First-principles data

Task: estimate the PBEsol result for V2FeCo3 (space group C2) (+3% biaxial strain in the (001) plane).
Answer: cell parameter a 4.416 Å, lattice constant b 7.822 Å, c lattice constant 4.196 Å, ρ 8.120 g/cm^3, mean nearest-neighbour (NN) spacing 2.427 Å and shortest Co–neighbor distance in the first coordination shell 2.405 Å

Q: What does HSE06 give for rhombohedral ordered TlO3Br0.5Cl0.5 (space group R3m)?
A: The cell parameter a is 6.152 Å, the ρ is 5.325 g/cm^3 and the mean nearest-neighbour (NN) spacing is 1.843 Å.

Q: What does r²SCAN give for orthorhombic VW2Si6 (space group Immm) (at 16 GPa)?
A: The cell parameter a is 3.115 Å, the lattice constant b is 7.650 Å, the c lattice constant is 9.313 Å, the ρ is 8.784 g/cm^3, the mean nearest-neighbour (NN) spacing is 2.517 Å and the shortest Si–neighbor distance in the first coordination shell is 2.503 Å.

Task: estimate the PBEsol result for ZrMn6AlIn3Sn2 (space group P-6m2) (no spin).
Answer: cell parameter a 5.165 Å, c lattice constant 8.756 Å, ρ 8.452 g/cm^3 and mean nearest-neighbour (NN) spacing 2.560 Å

Task: estimate the r2SCAN+D3(BJ) result for naphthalene (C10H8) (remark: doubtful).
Answer: cell parameter a 7.728 Å
As measured, it has a = 8.147, b = 6.003, c = 8.293 Å (single crystal, 295 K, synchrotron single-crystal X-ray diffraction, on the paper's own axes).

Task: estimate the r2SCAN+D3(BJ) result for monoclinic C2As2F12N2Te4 (space group P2_1/c).
Answer: cell parameter a 6.631 Å, lattice constant b 10.41 Å, c lattice constant 12.88 Å, ρ 3.848 g/cm^3, mean nearest-neighbour (NN) spacing 1.803 Å and angle β between the conventional lattice vectors a and c 114.2 deg

Q: What does HSE06+D3 give for trigonal HfSn4Se10 (space group P-3m1) (-1.5% uniaxial strain along [1-100])?
A: The cell parameter a is 3.758 Å, the c lattice constant is 31.88 Å, the ρ is 6.088 g/cm^3, the mean nearest-neighbour (NN) spacing is 2.672 Å, the shortest Hf–neighbor distance in the first coordination shell is 2.659 Å and the longest Hf bond length in the first coordination shell is 2.674 Å.

Task: estimate the r²SCAN result for monoclinic NiPtBi3 (space group P2_1/m) (-1.5% uniaxial strain along [001]).
Answer: cell parameter a 7.574 Å, lattice constant b 4.142 Å, c lattice constant 7.522 Å, ρ 12.47 g/cm^3, mean nearest-neighbour (NN) spacing 2.734 Å and shortest Ni–neighbor distance in the first coordination shell 2.597 Å

Task: estimate the PBEsol result for tetragonal EuCo4P3 (space group P4/mmm).
Answer: cell parameter a 3.643 Å, c lattice constant 7.962 Å, ρ 7.553 g/cm^3 and mean nearest-neighbour (NN) spacing 2.277 Å

Task: estimate the PBEsol result for monoclinic ordered RbAlSe1.5S0.5 (space group Pm).
Answer: cell parameter a 7.180 Å, lattice constant b 5.967 Å, c lattice constant 7.211 Å, ρ 3.049 g/cm^3, mean nearest-neighbour (NN) spacing 2.604 Å and angle β between the conventional lattice vectors a and c 119.5 deg

Task: estimate the HSE06+D3 result for monoclinic C10H22Cl4Se2Sn (space group C2/c) (at 0.5 GPa).
Answer: cell parameter a 9.095 Å, lattice constant b 11.57 Å, c lattice constant 16.78 Å, ρ 2.147 g/cm^3, mean nearest-neighbour (NN) spacing 1.305 Å and shortest Cl–neighbor distance in the first coordination shell 2.398 Å
Measurements on C10H22Cl4Se2Sn (C2/c) find a = 9.186, b = 11.811, c = 17.178 Å (single crystal, 120 K, single-crystal X-ray diffraction, on the paper's own axes).

Task: estimate the HSE06 result for orthorhombic ordered Ge0.6Sn0.4Se0.2Te0.8 (space group Imm2) (+3% biaxial strain in the (001) plane).
Answer: cell parameter a 4.340 Å, lattice constant b 6.289 Å, c lattice constant 21.86 Å, ρ 5.815 g/cm^3, mean nearest-neighbour (NN) spacing 2.855 Å and shortest Te–neighbor distance in the first coordination shell 2.810 Å

Q: What does HSE06 give for monoclinic ordered Hf0.5Zr0.25Ti0.25O2 (space group C2/m) (+1.5% biaxial strain in the (001) plane)?
A: The cell parameter a is 9.637 Å, the lattice constant b is 6.409 Å, the c lattice constant is 4.689 Å, the ρ is 7.155 g/cm^3, the mean nearest-neighbour (NN) spacing is 2.018 Å and the shortest Ti–neighbor distance in the first coordination shell is 1.981 Å.

Q: What does r²SCAN give for monoclinic V2MnSn5Si (space group C2)?
A: The cell parameter a is 5.308 Å, the lattice constant b is 9.152 Å, the c lattice constant is 7.219 Å, the ρ is 7.373 g/cm^3, the mean nearest-neighbour (NN) spacing is 2.736 Å and the angle β between the conventional lattice vectors a and c is 90.83 deg.

Task: estimate the PBEsol result for tetragonal LaCeNi2Bi2 (space group P-4m2).
Answer: cell parameter a 4.642 Å, c lattice constant 6.562 Å, ρ 9.563 g/cm^3 and mean nearest-neighbour (NN) spacing 2.826 Å

Task: estimate the PBEsol result for monoclinic InTe2 (space group C2/m).
Answer: cell parameter a 7.634 Å, lattice constant b 4.328 Å, c lattice constant 10.94 Å, ρ 6.803 g/cm^3, mean nearest-neighbour (NN) spacing 2.909 Å and angle β between the conventional lattice vectors a and c 91.23 deg

Q: What does r²SCAN give for tetragonal ZrNbPd12Sb2 (space group I4/mmm)?
A: The cell parameter a is 8.028 Å, the c lattice constant is 7.923 Å, the ρ is 11.09 g/cm^3, the mean nearest-neighbour (NN) spacing is 2.784 Å, the shortest Zr–neighbor distance in the first coordination shell is 2.800 Å and the longest Zr bond length in the first coordination shell is 2.850 Å.

Task: estimate the PBEsol result for Ti5Ta4Co (space group P4/mmm).
Answer: cell parameter a 3.062 Å, c lattice constant 17.16 Å, ρ 10.55 g/cm^3 and mean nearest-neighbour (NN) spacing 2.741 Å

Q: What does r²SCAN give for orthorhombic ScCoBC (space group Pmc2_1)?
A: The cell parameter a is 3.346 Å, the lattice constant b is 4.595 Å, the c lattice constant is 17.21 Å, the ρ is 4.771 g/cm^3 and the mean nearest-neighbour (NN) spacing is 1.822 Å.

Q: What does r²SCAN give for Sr2Au3AlGe4 (space group P-4m2) (+0.8% uniaxial strain along [001])?
A: The cell parameter a is 4.349 Å, the c lattice constant is 11.22 Å, the ρ is 8.475 g/cm^3, the mean nearest-neighbour (NN) spacing is 2.749 Å, the shortest Al–neighbor distance in the first coordination shell is 2.658 Å and the longest Al bond length in the first coordination shell is 2.658 Å.

Task: estimate the HSE06+D3 result for C7H3ClN2O2 (space group P-1) (+0.75% biaxial strain in the (001) plane).
Answer: cell parameter a 7.243 Å, lattice constant b 7.786 Å, c lattice constant 7.706 Å, ρ 1.573 g/cm^3, mean nearest-neighbour (NN) spacing 1.222 Å and shortest H–neighbor distance in the first coordination shell 1.080 Å
As measured, C7H3ClN2O2 (P-1) has a = 7.226, b = 7.761, c = 7.797 Å (single crystal, 294 K, single-crystal X-ray diffraction, on the paper's own axes).

Q: What does HSE06 give for trigonal ordered Cs1.5Rb1.5Bi (space group P3m1) (-0.8% biaxial strain in the (0001) plane)?
A: The cell parameter a is 6.504 Å, the c lattice constant is 12.00 Å, the ρ is 4.054 g/cm^3, the mean nearest-neighbour (NN) spacing is 3.862 Å, the shortest Cs–neighbor distance in the first coordination shell is 3.955 Å and the longest Cs bond length in the first coordination shell is 4.288 Å.

Q: What does r2SCAN+rVV10 give for monoclinic HfSnPt2Se8 (space group P2/m)?
A: The cell parameter a is 6.391 Å, the lattice constant b is 3.762 Å, the c lattice constant is 11.88 Å, the ρ is 7.666 g/cm^3, the mean nearest-neighbour (NN) spacing is 2.560 Å and the angle β between the conventional lattice vectors a and c is 90.00 deg.

Q: What does PBEsol give for rhombohedral Nb2Co3Zn2 (space group R-3m) (no spin)?
A: The cell parameter a is 4.172 Å, the c lattice constant is 19.00 Å, the ρ is 8.580 g/cm^3 and the mean nearest-neighbour (NN) spacing is 2.436 Å.

Task: estimate the r²SCAN result for hexagonal Nb3AlN2 (space group P6_3/mmc) (-1% biaxial strain in the (0001) plane).
Answer: cell parameter a 3.056 Å, c lattice constant 19.27 Å, ρ 7.112 g/cm^3, mean nearest-neighbour (NN) spacing 2.288 Å, shortest Nb–neighbor distance in the first coordination shell 2.168 Å and longest Nb bond length in the first coordination shell 2.187 Å

Task: estimate the r²SCAN result for triclinic Ni12AlAgCu2 (space group P-1) (-1.5% biaxial strain in the (010) plane).
Answer: cell parameter a 4.256 Å, lattice constant b 6.718 Å, c lattice constant 6.550 Å, ρ 9.114 g/cm^3, mean nearest-neighbour (NN) spacing 2.435 Å and shortest Ag–neighbor distance in the first coordination shell 2.515 Å

Task: estimate the r2SCAN+D3(BJ) result for orthorhombic ordered W0.75Mo0.25Se1.5Te0.5 (space group Pmm2).
Answer: cell parameter a 3.359 Å, lattice constant b 13.41 Å, c lattice constant 5.811 Å, ρ 8.735 g/cm^3 and mean nearest-neighbour (NN) spacing 2.561 Å

Task: estimate the r²SCAN result for monoclinic CuTi2Te4 (space group C2/m).
Answer: cell parameter a 14.64 Å, lattice constant b 3.881 Å, c lattice constant 6.723 Å, ρ 6.553 g/cm^3, mean nearest-neighbour (NN) spacing 2.755 Å and angle β between the conventional lattice vectors a and c 117.3 deg

Task: estimate the r²SCAN result for monoclinic PtNiSi2 (space group Pm) (+0.8% biaxial strain in the (001) plane).
Answer: cell parameter a 5.401 Å, lattice constant b 3.490 Å, c lattice constant 11.57 Å, ρ 9.441 g/cm^3, mean nearest-neighbour (NN) spacing 2.333 Å and shortest Ni–neighbor distance in the first coordination shell 2.259 Å

Task: estimate the r²SCAN result for monoclinic CuSb (space group P2_1/m) (at 2 GPa).
Answer: cell parameter a 3.823 Å, lattice constant b 3.925 Å, c lattice constant 5.232 Å, ρ 8.412 g/cm^3, mean nearest-neighbour (NN) spacing 2.620 Å and shortest Sb–neighbor distance in the first coordination shell 2.711 Å

Task: estimate the HSE06 result for monoclinic ordered BaGeAs0.5P1.5 (space group C2).
Answer: cell parameter a 10.77 Å, lattice constant b 7.217 Å, c lattice constant 7.274 Å, ρ 4.612 g/cm^3, mean nearest-neighbour (NN) spacing 2.560 Å and angle β between the conventional lattice vectors a and c 131.5 deg

Q: What does r²SCAN give for monoclinic Pt7Ni3 (space group C2/m) (no spin)?
A: The cell parameter a is 13.79 Å, the lattice constant b is 3.838 Å, the c lattice constant is 5.407 Å, the ρ is 18.32 g/cm^3 and the mean nearest-neighbour (NN) spacing is 2.641 Å.